- Na3ScAs2 (Cmmm, No. 65): DFT (PBE) volume 30 Å³/atom
- half-Heusler LuPtBi (F-43m): PET-OMat-S (machine-learned potential) longitudinal speed of sound in a polycrystal 3.433 km/s, transverse speed of sound in a polycrystal 1.834 km/s, elastic Debye temperature 209.5 K; vs measured: Debye temperature = 190 K (cubic half-Heusler, calorimetric, specific heat)
- InAlN2 (R-3m): r2SCAN meta-GGA lowest optical phonon at the zone centre (negative if imaginary) 112.3 cm⁻¹
- NbWC2 (P-6m2, No. 187): DFT (PBE) volume 13 Å³/atom
- PdPtGe2 (P4mm, No. 99), started as P4mm: DFT (PBE) volume 16 Å³/atom
- LuTaN2F2 (P-4m2, No. 115): rSCAN (remark: doubtful) hole mass (harmonic mean over directions) 5.545 m_e
- Mg2CaSn2S5 (I4/mmm, No. 139): DFT (PBE) formation energy -1.1 eV/atom
- YRu2P2 (I4/mmm, No. 139): r²SCAN+SOC density of states within about 0.2 eV of the Fermi level 0.344 states/eV per atom
- VSi3C4 (P3m1, No. 156): r2SCAN meta-GGA volume 11 Å³/atom
- TaTiC (P-3m1, No. 164): MACE-MPA-0 (machine-learned potential) volume 13 Å³/atom
- ZrSiO4 (Cmmm): BLYP lowest optical phonon at the zone centre (negative if imaginary) 147.1 cm⁻¹
- HfSi3C2Ge2 (P3m1, No. 156), at 8 GPa: DFT (PBE) density of states within about 0.2 eV of the Fermi level 0.254 states/eV per atom
- TiHfCN (R3m): MS2 density of states within about 0.2 eV of the Fermi level 0.276 states/eV per atom, mean Fermi velocity 7.179 10⁵ m/s
- InS, isolated sheet, +1.6% uniaxial strain in its plane, at right angles to a shortest lattice vector: PET-OMAD-S+D3(BJ) (machine-learned potential) energy relative to the unstrained cell 1.282 meV/atom, uniaxial stress, positive in tension 0.822 N/m
- SrAl2HfO6 (P4/mmm, No. 123), at 5 GPa: DFT (PBEsol) change in volume -2.272 %
- Ga3AlSb4 (P3m1): r2SCAN meta-GGA hole mass (harmonic mean over directions) 0.096 m_e
- AgCu4As3S4 (Pm, No. 6), at 8 GPa: PET-OMAD-S (machine-learned potential) volume 17 Å³/atom
- Li6CoBi2 (P-62m, No. 189): DFT (PBEsol) (remark: doubtful) density of states within about 0.2 eV of the Fermi level 0.636 states/eV per atom
- TiTaSi2 (P-6m2, No. 187), +2.4% uniaxial strain along [001]: LDA (VWN) density of states within about 0.2 eV of the Fermi level 0.478 states/eV per atom, mean Fermi velocity 5.791 10⁵ m/s
- RuNi2Cu (R3m, No. 160), on the lattice of CoNi2Cu: DFT (PBEsol) Drude plasma energy (along c) 3.579 eV, resistivity times mean free path, ρλ (mean over directions) 6.242 10⁻¹⁶ Ω m², resistivity times mean free path, ρλ (in the basal plane) 5.029 10⁻¹⁶ Ω m², resistivity times mean free path, ρλ (along c) 12.06 10⁻¹⁶ Ω m²
- MgI2 (R-3m): HSE06@PBE computed band gap 4.2 eV
- HgCuAs (P4/nmm, No. 129): DFT (PBE) volume 19 Å³/atom
- LiNbO3-type LiTaO3, +1.5% uniaxial strain along [11-20]: r2SCAN meta-GGA computed band gap 4.3 eV; vs measured: unstrained LiTaO3 (R3c): band gap = 4.8 eV (powder, UV-vis diffuse reflectance)
- Cu2NiSnS4 (I-4), -1.5% biaxial strain in the (001) plane: DFT (PBEsol) net magnetic moment 0.0 μB/atom
- TaVO4 (Cmmm, No. 65), spins alternating (110) planes: DFT (PBE) largest spin moment on one atom 1.723 μB, energy relative to the ferromagnetic start 17.04 meV per V atom
- ordered Ge0.9Si0.1 (R3m, No. 160), +3% biaxial strain in the (10-10) plane, other dimensions held: DFT (PBE) mean distance to the nearest neighbour 2.505 Å, shortest distance from Ge to its first shell of neighbours 2.482 Å, longest distance from Ge to its first shell of neighbours 2.562 Å
- AuBiTe2 (P3m1): PET-OMat-S (machine-learned potential) (remark: without LO-TO splitting) highest zone-center phonon frequency 124 cm-1
- Hf3TaC4 (P4/mmm, No. 123): PET-MAD-S 1.6 (machine-learned potential) elastic constant C44 137.3 GPa
- ScZnAlO4 (R3m, No. 160), -3.6% biaxial strain in the (0001) plane, other dimensions held: HSE06 hybrid DFT computed band gap 5.4 eV
- WRuO4 (Cmmm, No. 65), -3% biaxial strain in the (010) plane: DFT (PBE) density of states within about 0.2 eV of the Fermi level 0.426 states/eV per atom, mean in-plane stress, positive in tension -22.45 GPa
- Al6Se7 (P21/m, No. 11): SevenNet-0 (machine-learned potential) volume 21 Å³/atom
- h-BN (P63/mmc, No. 194), -2.25% biaxial strain in the (0001) plane: rev-vdW-DF2 volume 8 Å³/atom; vs measured: unstrained BN (P63/mmc): volume = 9.04 Å³/atom (diffraction)